Formula  Symmetry  System  Functional  Remark  Result  observed
hexagonal As2In2Sr  P6_3/mmc  -  B3LYP  -  formation energy from the elements -0.78 eV per atom  -
cubic gadolinium hexaboride  Pm-3m  -  r2SCAN+D4  -  average volume per atom 9.8 A^3/atom  volume = 9.93 Å³/atom (diffraction)
hcp cadmium metal  -  -  SCAN, Reuss's bound, as under hydrostatic pressure  -  compression modulus 43 GPa  bulk modulus = 47 GPa
defect chalcopyrite ZnGa2Se4  I-4  -  DFT (PBEsol)  -  calculated E_g 1.43 eV  band gap = 2.2 eV (defect chalcopyrite, 298 K, approximate)
monoclinic Cs2Hg3I8  Cm  -  PBE0  it relaxed far from the starting structure  calculated minimum direct energy gap 3.52 eV  -
LiH  Fm-3m  -  PBE0  -  average volume per atom 8.0 A^3/atom  volume = 8.45 Å³/atom (diffraction)
cesium silver bismuth chloride double perovskite  -  -  revTPSS  -  a 10.851 Å  a = 10.751 Å (single crystal, 293 K, single-crystal X-ray diffraction)
tetragonal dicalcium magnesium disilicate  P-42_1m  -  r2SCAN meta-GGA  -  C66 63.9 GPa  C66 = 54 GPa (295 K, piezoelectric resonance)
antifluorite rubidium sulphide  -  -  r2SCAN+rVV10  -  formation energy from the elements -1.23 eV per atom  formation enthalpy = -83.2 kcal/mol, or -1.2 eV/atom (298 K)
TaFe2  P63/mmc  -  revPBE+D3  -  formation energy from the elements -0.24 eV per atom  formation enthalpy = -57.8 kJ/mol
monoclinic Ga4Se7Sn  Pc  -  HSE06 hybrid DFT  -  a 7.617 Å; unit-cell edge length b 6.727 Å; c 13.201 Å; ∠(a, c) 106.12 degrees  a = 7.577, b = 6.666, c = 13.023 Å (293 K, X-ray diffraction, on the paper's own axes)
Th3P4-type La3Se4  -  -  vdW-DF-cx  -  longitudinal sound speed c_l 4.18 km/s; transverse speed of sound 2.22 km/s; Debye temperature 249 K  Debye temperature = 195 K (calorimetric)
cubic strontium chloride  -  -  PBE+D3  -  formation energy from the elements -2.68 eV per atom  formation enthalpy = -828.9 kJ/mol (cubic, 298 K)
OsO2  P42/mnm  -  revPBE  -  net magnetic moment μ 0.00 μB/atom  -
ilmenite-type cobalt metatitanate  -  -  optB88-vdW  -  spin contribution to the Co magnetic moment 2.41 Bohr magnetons  ordered moment = 3.08 μB (for Co, at 1.5 K, by neutron diffraction, on a powder)
Li2EuGeS4  I-42m  -  r2SCAN+D3  -  spin contribution to the Eu magnetic moment 6.86 Bohr magnetons  -
α-bismuth niobate  -  crystal structure from r2SCAN with D4 dispersion  r2SCAN meta-GGA  -  optical permittivity ε_opt 5.59  -
scheelite-type strontium molybdate  -  -  BEEF-vdW  -  average volume per atom 15.5 A^3/atom  volume = 14.71 Å³/atom (diffraction)
dwornikite (NiSO4·H2O)  -  -  r2SCAN0  -  average volume per atom 9.4 A^3/atom  volume = 9.50 Å³/atom (193 K, diffraction)
trigonal Mn4Nb2O9  P-3c1  -  RPBE  -  optical permittivity ε_opt 6.73  -
OsAl2  I4/mmm  -  PET-OMATPES (a learned potential that was trained on r2SCAN), at its own relaxed structure and not DFT's  -  average volume per atom 13.8 A^3/atom  -
tetragonal Ge3Ru2  P-4c2  based on the r2SCAN crystal structure  HISS  -  calculated E_g 0.90 eV  band gap = 0.34 eV (high-temperature, thermal gap)
monoclinic indium(III) bromide  C2/m  -  RPBE  -  formation energy from the elements -0.84 eV per atom  formation enthalpy = -428.9 kJ/mol (298 K)
monoclinic CeClMoO4  Pc  -  r2SCAN meta-GGA  -  average volume per atom 15.8 A^3/atom  volume = 15.71 Å³/atom (297 K, diffraction)
L21 GaMnNi2  -  -  revPBE  -  spin contribution to the Ni magnetic moment 0.39 Bohr magnetons; spin contribution to the Mn magnetic moment 3.40 Bohr magnetons  ordered moment = 0.24 μB (L2_1, for Ni, extrapolated to 0 K, polarised neutron scattering), ordered moment = 2.74 μB (L2_1, for Mn, extrapolated to 0 K, polarised neutron scattering)
BeBr2  Ibam  -  r2SCAN meta-GGA  -  cohesive energy per atom 3.31 eV per atom  cohesive energy = 3.13 eV per atom (heats of formation)
orthorhombic BiCu3S3  P2_12_12_1  -  RPBE  -  average volume per atom 21.4 A^3/atom  volume = 19.26 Å³/atom (diffraction)
orthorhombic AgK2S4V  Fddd  -  optB86b-vdW  -  average volume per atom 25.2 A^3/atom  volume = 26.18 Å³/atom (diffraction)
C14 YOs2  P63/mmc  -  RPBE  -  average volume per atom 18.4 A^3/atom  -
LaPdBi  F-43m  -  BEEF-vdW  -  compression modulus 64 GPa  -
B2 cesium chloride  -  -  BEEF-vdW  -  isotropic shear modulus 6.67 GPa; isotropic Young's modulus 17.1 GPa; isotropic Poisson's ratio 0.278; C11 30.8 GPa; C12 3.8 GPa; C13 3.8 GPa  shear modulus = 10 GPa (cubic, 293 K, polycrystal average from single-crystal data), Young's modulus = 25.17 GPa (CsCl structure, polycrystal, 298 K, Voigt-Reuss-Hill average of single-crystal constants, from single-crystal elastic constants), Poisson's ratio = 0.27, C11 = 36.44 GPa (single crystal, 298 K), C12 = 9 GPa (CsCl type, 298 K)
hauerite (manganese disulfide)  Pa-3  -  DFT (PBE)  -  a 5.987 Å  a = 6.101 Å (single crystal, single-crystal X-ray diffraction)